Relaxed structures from a DFT study of interstitial As in GaSb (F-43m)

They can include metastable forms and reference structures, such as a clean host or a free molecule. Learned potentials proposed many of the starting structures, and made any amorphous part.

A periodic cell (AsGa27Sb27, charge -1), relaxed in r2SCAN+rVV10 with forces of up to 0.14 eV/Å left:
55
Lattice="9.157 0 -9.157 0 9.157 -9.157 9.157 9.157 0" pbc="T T T"
Sb 16.846 16.769 -16.9
Sb 13.743 13.757 -16.774
Sb 10.699 10.767 -16.75
Ga 15.375 18.236 -15.347
Ga 9.231 12.276 -15.154
Ga 12.255 15.299 -15.221
Sb 10.671 7.623 -13.776
Sb 7.635 10.667 -13.776
Sb 13.722 10.701 -13.766
Sb 16.867 13.752 -13.835
Sb 13.876 16.814 -13.789
Sb 10.704 13.844 -13.625
Ga 15.333 15.219 -12.266
Ga 9.158 9.155 -12.227
Ga 12.239 12.223 -12.186
As 11.972 16.161 -11.66
Sb 16.767 10.721 -10.769
Sb 7.468 13.569 -10.751
Sb 10.689 4.588 -10.705
Sb 7.638 7.622 -10.698
Sb 13.743 7.61 -10.716
Sb 10.695 10.671 -10.701
Sb 13.921 13.613 -10.684
Sb 4.55 10.673 -10.636
Sb 9.885 16.24 -9.939
Ga 3.283 6.127 -9.311
Ga 9.165 0.235 -9.193
Ga 9.164 6.105 -9.159
Ga 12.233 9.149 -9.18
Ga 6.135 9.161 -9.156
Ga 9.17 12.239 -9.194
Ga 6.101 15.211 -9.195
Ga 6.177 2.96 -9.105
Ga 12.222 3.098 -9.144
Sb 7.671 10.694 -7.65
Sb 10.83 13.707 -7.726
Sb 7.675 4.547 -7.62
Sb 10.714 7.619 -7.64
Sb 4.591 7.651 -7.639
Sb 13.773 10.623 -7.611
Ga 9.249 15.232 -6.24
Ga 6.087 6.047 -6.14
Ga 9.166 9.132 -6.129
Ga 3.042 9.16 -6.125
Ga 12.166 12.118 -6.132
Ga 6.13 12.204 -6.128
Sb 4.542 4.524 -4.629
Sb 7.598 7.626 -4.63
Sb 10.668 10.643 -4.564
Ga 3.129 0.071 -3.078
Ga 5.998 2.926 -3.116
Ga 3.058 6.095 -3.101
Ga 6.084 9.147 -3.099
Ga 9.167 12.239 -3.1
Ga 8.953 6.055 -3.023

A periodic cell (AsGa27Sb27, charge +1), relaxed in r2SCAN+rVV10 with forces of up to 0.14 eV/Å left:
55
Lattice="9.157 0 -9.157 0 9.157 -9.157 9.157 9.157 0" pbc="T T T"
Ga 12.17 12.167 -18.302
Ga 15.231 15.26 -18.272
Ga 18.309 18.303 -18.302
Sb 10.66 10.659 -16.768
Sb 13.691 13.692 -16.776
Sb 16.822 16.801 -16.802
Ga 9.127 6.095 -15.217
Ga 12.188 9.148 -15.235
Ga 15.228 12.203 -15.199
Sb 14.629 16.203 -14.636
Sb 10.669 7.618 -13.714
Sb 7.641 10.719 -13.66
Sb 13.711 10.659 -13.699
Sb 10.592 13.673 -13.678
Sb 16.824 13.662 -13.664
As 12.746 16.109 -12.79
Ga 12.186 6.095 -12.177
Ga 9.159 9.137 -12.188
Ga 15.244 9.14 -12.18
Ga 12.199 12.185 -12.18
Ga 9.101 15.249 -12.15
Ga 6.134 6.021 -12.081
Sb 10.668 4.557 -10.662
Sb 13.717 7.618 -10.657
Sb 4.582 10.667 -10.67
Sb 10.652 10.684 -10.657
Sb 16.78 10.653 -10.659
Sb 7.616 7.652 -10.647
Sb 7.588 13.729 -10.629
Sb 13.694 13.689 -10.593
Sb 10.631 16.775 -10.622
Ga 12.184 9.142 -9.159
Ga 3.011 6.101 -9.097
Ga 9.128 6.055 -9.135
Ga 6.077 9.148 -9.113
Ga 9.126 12.2 -9.124
Ga 15.271 12.187 -9.149
Sb 13.649 10.748 -7.667
Sb 7.596 4.564 -7.6
Sb 4.555 7.622 -7.598
Sb 10.623 7.667 -7.625
Sb 7.582 10.699 -7.599
Sb 10.632 13.739 -7.6
Ga 6.181 0.267 -6.224
Ga 9.135 3.03 -6.111
Ga 3.025 3.098 -6.083
Ga 6.082 6.1 -6.075
Ga 12.054 6.082 -6.104
Ga 9.092 9.16 -6.082
Sb 10.67 10.677 -4.612
Sb 4.557 4.586 -4.548
Sb 7.607 7.618 -4.547
Ga 2.965 0.077 -3.006
Ga 6.077 3.073 -3.017
Ga 9.182 12.136 -3.009

A periodic cell (AsGa27Sb27, charge -1), relaxed in r2SCAN+rVV10 with forces of up to 0.14 eV/Å left:
55
Lattice="9.157 0 -9.157 0 9.157 -9.157 9.157 9.157 0" pbc="T T T"
Ga 15.266 15.236 -18.253
Sb 16.831 16.829 -16.9
Sb 13.719 13.718 -16.775
Sb 10.008 9.999 -15.842
Ga 9.172 6.174 -15.282
Ga 6.185 9.166 -15.283
Ga 15.306 12.25 -15.25
Ga 12.234 15.282 -15.251
Ga 9.108 12.263 -14.94
Sb 13.75 10.737 -13.763
Sb 13.806 16.79 -13.765
Sb 10.753 7.614 -13.706
Sb 16.828 13.786 -13.746
Sb 7.493 10.709 -13.557
Sb 10.738 13.822 -13.645
Ga 6.138 6.112 -12.188
Ga 3.105 9.145 -12.249
Ga 9.172 9.139 -12.214
Ga 12.245 12.225 -12.176
Ga 18.289 12.212 -12.2
Ga 5.995 12.222 -12.085
Sb 10.754 4.591 -10.764
Sb 16.656 10.639 -10.818
Sb 13.733 7.584 -10.677
Sb 10.7 10.678 -10.689
Sb 7.619 13.737 -10.661
Sb 10.76 16.774 -10.712
Sb 7.701 7.598 -10.649
Sb 4.584 10.618 -10.624
Sb 13.791 13.73 -10.642
Ga 9.237 6.036 -9.167
Ga 12.228 9.142 -9.164
Ga 3.14 12.189 -9.172
Ga 9.187 12.218 -9.163
Ga 6.138 2.998 -9.138
Ga 3.086 6.094 -9.142
Ga 6.185 9.13 -9.144
As 10.087 2.356 -8.842
Sb 7.747 4.475 -7.622
Sb 4.644 7.614 -7.641
Sb 10.69 7.628 -7.631
Sb 7.662 10.702 -7.62
Sb 13.736 10.668 -7.613
Sb 10.697 13.748 -7.619
Ga 6.177 6.03 -6.165
Ga 3.06 3.051 -6.091
Ga 3.178 9.142 -6.092
Ga 9.173 9.155 -6.088
Sb 4.612 4.581 -4.591
Sb 7.612 7.62 -4.599
Sb 10.691 10.689 -4.558
Ga 3.08 6.093 -3.095
Ga 6.002 9.099 -3.12
Ga 9.134 6.143 -3.014
Ga 9.228 9.251 -0.226

A periodic cell (AsGa64Sb64, charge -1), relaxed in r2SCAN+rVV10 with forces of up to 0.11 eV/Å left:
129
Lattice="-12.2093 0 12.2093 0 12.2093 12.2093 -12.2093 12.2093 0" pbc="T T T"
Ga -6.107 6.109 0.001
Sb -11.323 13.113 2.469
Ga -12.204 9.235 3.038
Ga -6.114 9.155 3.049
Ga -15.224 12.23 3.039
Ga -6.109 3.053 3.055
Ga -9.046 12.172 3.183
Ga -12.297 15.313 3.407
Sb -4.574 4.582 4.572
Sb -7.637 7.63 4.582
Sb -10.63 10.626 4.665
Sb -13.905 13.752 4.769
Ga -6.098 6.102 6.083
Ga -0.029 6.148 6.144
Ga -3.066 9.141 6.093
Ga -12.221 12.193 6.113
Ga -6.129 12.202 6.097
Ga -9.154 15.271 6.131
Ga -3.19 3.067 6.235
Ga -9.155 9.107 6.159
Sb -7.628 4.591 7.609
Sb -10.738 7.644 7.615
Sb -4.592 7.633 7.634
Sb -7.634 10.678 7.642
Sb -10.696 13.738 7.632
Sb -13.748 10.676 7.65
Sb -16.867 13.715 7.696
Sb -13.765 16.802 7.651
Ga -9.152 6.176 9.061
Ga -3.178 12.17 9.062
Ga -6.128 3.068 9.176
Ga -15.263 6.104 9.157
Ga -3.062 6.121 9.178
Ga -12.24 9.147 9.189
Ga -6.107 9.157 9.177
Ga -0.04 9.157 9.172
Ga -15.272 12.202 9.176
Ga -9.164 12.214 9.153
Ga -12.221 15.269 9.155
Ga -6.102 15.275 9.181
Ga -9.173 18.326 9.167
Sb -10.632 4.67 10.559
Sb -13.737 7.601 10.723
Sb -7.653 7.637 10.671
Sb -16.78 10.657 10.699
Sb -10.687 10.684 10.682
Sb -4.589 10.667 10.697
Sb -19.797 13.703 10.655
Sb -13.74 13.74 10.689
Sb -7.636 13.736 10.688
Sb -16.803 16.799 10.691
Sb -10.692 16.789 10.686
Sb -13.77 19.859 10.713
Ga -9.087 3.074 12.053
Ga -12.165 6.058 12.2
Ga -6.151 6.091 12.212
Ga -15.268 9.129 12.233
Ga -9.166 9.157 12.213
Ga -18.296 12.195 12.212
Ga -12.213 12.206 12.21
Ga -6.106 12.207 12.21
Ga -3.037 15.238 12.211
Ga -15.268 15.27 12.208
Ga -9.162 15.262 12.211
Ga -12.218 18.324 12.203
Ga -9.169 21.361 12.223
Ga -15.265 21.386 12.284
As -11.258 2.249 12.483
Sb -13.631 4.475 13.749
Sb -10.696 7.637 13.734
Sb -19.844 10.696 13.736
Sb -13.74 10.683 13.738
Sb -7.638 10.683 13.737
Sb -16.785 13.738 13.735
Sb -10.692 13.739 13.737
Sb -4.585 13.736 13.739
Sb -19.881 16.76 13.72
Sb -13.743 16.799 13.735
Sb -7.636 16.792 13.736
Sb -16.839 19.837 13.723
Sb -10.706 19.852 13.744
Sb -13.671 22.988 13.651
Sb -16.787 7.605 13.765
Ga -15.21 6.029 15.207
Ga -9.167 6.109 15.247
Ga -18.305 15.285 15.246
Ga -15.281 18.339 15.246
Ga -12.222 9.149 15.272
Ga -6.123 9.153 15.276
Ga -15.264 12.209 15.264
Ga -9.166 12.206 15.26
Ga -12.218 15.268 15.261
Ga -9.167 18.32 15.253
Sb -13.75 19.888 16.744
Sb -13.762 7.616 16.771
Sb -16.798 10.685 16.785
Sb -10.691 10.682 16.789
Sb -13.739 13.738 16.79
Sb -7.641 13.737 16.784
Sb -19.794 13.786 16.814
Sb -16.793 16.808 16.778
Sb -10.686 16.792 16.787
Sb -19.858 19.833 16.791
Sb -16.775 22.903 16.753
Sb -22.863 16.88 16.883
Ga -9.182 9.141 18.319
Ga -12.213 12.209 18.321
Ga -6.107 12.197 18.287
Ga -15.282 15.263 18.301
Ga -9.168 15.256 18.32
Ga -18.324 18.314 18.32
Ga -12.245 18.334 18.267
Ga -15.277 21.375 18.31
Sb -13.76 10.677 19.823
Sb -16.849 13.753 19.797
Sb -13.754 16.806 19.806
Sb -16.792 19.842 19.843
Sb -19.841 22.883 19.809
Sb -10.702 13.748 19.853
Sb -19.841 16.8 19.865
Sb -22.926 19.858 19.871
Ga -9.14 12.212 21.336
Ga -12.242 15.293 21.36
Ga -18.324 21.37 21.362
Sb -13.905 13.732 22.721
Sb -22.85 22.853 22.826
Sb -16.773 16.794 22.916
Sb -19.843 19.848 22.9
Ga -12.207 12.275 24.114

A periodic cell (AsGa27Sb27, atomic moments summing to 0.5 μB), relaxed in r2SCAN+rVV10 with forces of up to 0.16 eV/Å left:
55
Lattice="9.157 0 -9.157 0 9.157 -9.157 9.157 9.157 0" pbc="T T T"
Ga 15.147 15.136 -18.3
Ga 18.012 18.04 -18.253
Sb 16.601 16.556 -16.695
Sb 13.75 13.728 -16.606
Sb 10.124 10.353 -16.42
Ga 9.141 6.05 -15.176
Ga 12.15 9.185 -15.229
Ga 12.203 15.322 -15.17
Ga 15.249 18.281 -15.224
Ga 15.333 12.19 -15.148
Sb 7.731 10.669 -13.823
Sb 10.69 7.615 -13.711
Sb 13.711 10.679 -13.711
Sb 10.685 13.773 -13.678
Sb 16.858 13.674 -13.578
Sb 13.75 16.814 -13.637
Ga 6.128 6.089 -12.166
Ga 15.219 9.127 -12.184
Ga 9.184 9.162 -12.196
Ga 12.203 12.207 -12.179
Ga 9.124 15.261 -12.162
Ga 3.061 9.184 -12.071
Ga 9.246 2.98 -12.007
Sb 4.82 10.776 -10.851
Sb 10.758 4.689 -10.661
Sb 7.642 7.662 -10.669
Sb 10.683 10.688 -10.651
Sb 7.608 13.715 -10.662
Sb 13.718 13.747 -10.651
Sb 13.711 7.604 -10.645
Sb 16.719 10.627 -10.616
Sb 10.632 16.762 -10.616
Ga 6.127 9.222 -9.167
Ga 9.184 6.165 -9.142
Ga 12.201 9.15 -9.123
Ga 9.159 12.215 -9.126
Ga 15.216 12.19 -9.122
Ga 12.179 15.243 -9.113
Sb 7.561 4.674 -7.686
Sb 4.506 7.745 -7.684
Sb 10.681 7.657 -7.567
Sb 7.652 10.69 -7.583
Sb 13.721 10.666 -7.581
Sb 10.677 13.719 -7.572
Ga 6.043 6.218 -6.164
Ga 9.085 3.263 -6.094
Ga 3.053 3.038 -6.049
Ga 9.163 9.176 -6.028
Sb 4.616 4.615 -4.621
Sb 7.607 7.63 -4.556
Sb 10.707 10.675 -4.49
Ga 6.268 3.081 -3.236
Ga 3.081 6.125 -3.101
As 1.933 1.58 -0.448
Ga 3.467 3.306 -0.179

A periodic cell (AsGa64Sb64, atomic moments summing to 0.5 μB), relaxed in r2SCAN+rVV10:
129
Lattice="-12.2093 0 12.2093 0 12.2093 12.2093 -12.2093 12.2093 0" pbc="T T T"
Ga -0.095 3.148 3.094
Ga -9.156 12.149 3.11
Sb -4.56 4.593 4.535
Sb -7.624 7.664 4.525
Sb -10.689 10.634 4.611
Sb -13.755 13.73 4.566
Ga -6.088 6.137 6.034
Ga -9.153 3.047 6.107
Ga -3.035 3.06 6.058
Ga -9.146 9.141 6.093
Ga -12.212 12.208 6.091
Ga -6.124 12.209 6.095
Ga -9.167 15.263 6.107
Sb -16.725 13.722 7.537
Sb -7.605 4.621 7.561
Sb -4.58 7.637 7.611
Sb -10.702 7.662 7.578
Sb -13.739 10.686 7.618
Sb -7.64 10.681 7.625
Sb -10.693 13.734 7.626
Sb -13.737 16.785 7.612
Ga -5.95 3.122 8.972
Ga -9.121 6.203 9.041
Ga -3.047 6.108 9.133
Ga -0.001 9.139 9.139
Ga -12.206 9.17 9.141
Ga -6.107 9.154 9.145
Ga -15.254 12.215 9.143
Ga -12.213 15.265 9.148
Ga -12.149 3.034 9.247
Ga -15.251 6.099 9.161
Ga -18.314 9.163 9.152
Ga -9.16 12.21 9.15
Ga -3.067 12.205 9.153
Ga -21.365 12.256 9.235
Ga -6.11 15.26 9.155
Ga -9.163 18.315 9.156
Sb -19.616 13.825 10.502
Sb -10.606 4.731 10.592
Sb -13.723 7.641 10.671
Sb -7.627 7.638 10.676
Sb -16.782 10.695 10.671
Sb -10.684 10.688 10.678
Sb -4.591 10.675 10.676
Sb -13.732 13.736 10.677
Sb -7.633 13.733 10.682
Sb -16.77 16.8 10.662
Sb -10.687 16.789 10.681
Sb -13.738 19.827 10.664
As -10.302 1.647 11.835
Ga -8.754 3.385 11.95
Ga -12.168 6.137 12.19
Ga -6.117 6.082 12.193
Ga -3.161 9.034 12.17
Ga -15.251 9.171 12.191
Ga -9.15 9.167 12.201
Ga -12.208 12.211 12.208
Ga -6.107 12.203 12.208
Ga -18.296 12.26 12.17
Ga -3.072 15.245 12.203
Ga -15.252 15.269 12.196
Ga -9.16 15.259 12.205
Ga -12.215 18.311 12.206
Ga -6.111 18.314 12.205
Ga -9.178 21.353 12.199
Ga -12.488 24.143 12.237
Sb -13.745 4.615 13.673
Sb -16.803 7.666 13.708
Sb -10.681 7.664 13.739
Sb -19.874 10.743 13.666
Sb -13.732 10.689 13.734
Sb -7.633 10.687 13.737
Sb -16.762 13.738 13.73
Sb -10.682 13.736 13.734
Sb -4.585 13.728 13.74
Sb -13.732 16.785 13.736
Sb -7.634 16.785 13.732
Sb -16.839 19.778 13.737
Sb -10.689 19.833 13.736
Sb -19.774 16.847 13.829
Sb -13.936 22.681 13.796
Sb -23.407 13.302 14.148
Ga -15.266 6.138 15.216
Ga -18.34 9.22 15.199
Ga -9.181 6.141 15.278
Ga -6.116 9.144 15.253
Ga -12.207 9.178 15.275
Ga -15.247 12.214 15.27
Ga -9.159 12.212 15.263
Ga -18.274 15.234 15.285
Ga -12.207 15.256 15.264
Ga -6.107 15.259 15.259
Ga -15.269 18.291 15.265
Ga -9.161 18.309 15.259
Ga -12.223 21.32 15.287
Ga -15.3 24.389 15.278
Sb -13.743 7.641 16.774
Sb -16.803 10.696 16.77
Sb -10.677 10.697 16.802
Sb -19.855 13.744 16.78
Sb -13.725 13.738 16.804
Sb -7.631 13.735 16.789
Sb -22.893 16.8 16.787
Sb -16.772 16.773 16.817
Sb -10.681 16.783 16.791
Sb -19.842 19.848 16.803
Sb -13.746 19.798 16.812
Sb -16.816 22.869 16.805
Ga -12.218 6.112 18.305
Ga -15.271 9.171 18.299
Ga -12.198 12.217 18.338
Ga -6.131 12.186 18.318
Ga -15.24 15.256 18.349
Ga -18.313 18.31 18.318
Ga -12.223 18.269 18.336
Ga -15.266 21.35 18.317
Ga -21.359 21.379 18.328
Sb -13.74 10.685 19.838
Sb -16.802 13.729 19.836
Sb -19.845 16.79 19.839
Sb -22.893 19.836 19.828
Sb -10.667 13.741 19.868
Sb -13.708 16.751 19.902
Sb -16.788 19.834 19.85
Sb -19.864 22.909 19.873
Sb -13.754 13.702 22.92
Sb -16.793 16.789 22.889
Sb -19.84 19.843 22.887
Sb -22.931 22.87 22.905
